1. fcc Au(110) surface, 13.0 Å thick: PBEsol+D3(BJ) E_vac − EF 5.01 eV; vs lab value: work function 5.16 eV ((110) face)
2. FeSb2 (space group Pnnm), (001) surface, 8.3 Å film: PBEsol E_vac − EF 4.36 eV
3. ordered PtCd0.5Zn0.5(110) surface (space group P4/mmm), 8.2 Å thick: LDA E_vac − EF 4.57 eV
4. HfZrN2 (space group P-6m2), (11-20) surface, 7.9 Å film: PBE E_vac − EF 3.82 eV
5. Pt2SSe3 (space group Cm), (010) surface, 5.6 Å film: PBEsol E_vac − EF 5.46 eV
6. AuZr2(100) surface (space group I4/mmm), 9.9 Å thick: r²SCAN E_vac − EF 3.38 eV
7. NiSi(010) surface (space group Pmmn), 8.2 Å thick: PW91 E_vac − EF 4.90 eV; vs lab value: NiSi (Pnma): work function 4.82 eV
8. AlCoW(0001) surface (space group P3112), 6.4 Å thick: PBE E_vac − EF 4.56 eV
9. AuAg (space group R-3m), (11-20) surface, 5.8 Å film: PBE E_vac − EF 4.52 eV
10. AgLi2(11-20) surface (space group R3m), 5.9 Å thick: PBE E_vac − EF 3.02 eV
11. TiW2(100) surface (space group Fmmm), 9.5 Å thick: r²SCAN+rVV10 E_vac − EF 4.20 eV
12. monoclinic CoGe (space group C2/m), (100) surface, 17.1 Å film: LDA E_vac − EF 4.35 eV
13. MnBi (space group P63/mmc), (10-10) surface, 7.3 Å film: r²SCAN E_vac − EF 4.40 eV
14. NbSe2 (space group P63/mmc), sheet, 3 layers: PBE+D3(BJ) E_vac − EF 4.99 eV
15. rock-salt SbY(110) surface, 13.0 Å thick: r²SCAN E_vac − EF 4.00 eV
16. Al2PtTa(010) surface (space group Pmc21), 17.0 Å thick: r²SCAN E_vac − EF 4.09 eV
17. BCo(001) surface (space group Pnma), 5.8 Å thick: PBEsol E_vac − EF 5.18 eV
18. Ti2GeSi3 (space group P2/c), (001) surface, 6.4 Å film: rev-vdW-DF2 E_vac − EF 4.17 eV
19. NbSi4Ti(010) surface (space group Amm2), 5.3 Å thick: PBE E_vac − EF 4.53 eV
20. Al2Ga, (001) surface slab, slab thickness ca. 9 Å, Miller indices {111} referred to the underlying cubic lattice: LDA E_vac − EF 4.13 eV
21. ordered W0.5Mo0.5Si2(100) surface (space group C2/m), 12.2 Å thick: r²SCAN E_vac − EF 4.56 eV
22. HfSe4V (space group P2/m), atomically thin sheet, thickness 1 layer: PBEsol E_vac − EF 5.45 eV
23. S2TiV, (010) surface slab, ~12 Å thick, indexed on the ordered crystal's axes, outermost Ti replaced by Hf: PBEsol E_vac − EF 3.64 eV
24. MoTi(100) surface (space group Cmmm), 11.1 Å thick: PBE E_vac − EF 3.67 eV
25. 4H-Ag(0001) surface (space group P63/mmc), 11.8 Å thick: r²SCAN E_vac − EF 4.47 eV; vs lab value: Ag (Fm-3m): work function 4.74 eV
26. GeIn2Te4 (space group R3m), sheet, 1 layer: r²SCAN+rVV10 (remark: doubtful) E_vac − EF 5.28 eV
27. TiTaAl2 (space group Pmmm), (110) surface, 6.9 Å film: r²SCAN E_vac − EF 4.50 eV
28. β-Si2Sr(110) surface (space group I41/amd), 10.9 Å thick: PBEsol E_vac − EF 3.41 eV
29. MnPS3, atomically thin sheet: PBEsol (remark: not the ground state) E_vac − EF 5.03 eV
30. IrCo2 (space group Immm), (100) surface, 3.9 Å film: revPBE (remark: doubtful) E_vac − EF 4.52 eV
31. CaCd3(111) surface (space group Pm-3m), 13.2 Å thick: PBEsol E_vac − EF 3.41 eV
32. CoPd (space group P-3m1), (10-10) surface, 4.5 Å film: LDA E_vac − EF 5.35 eV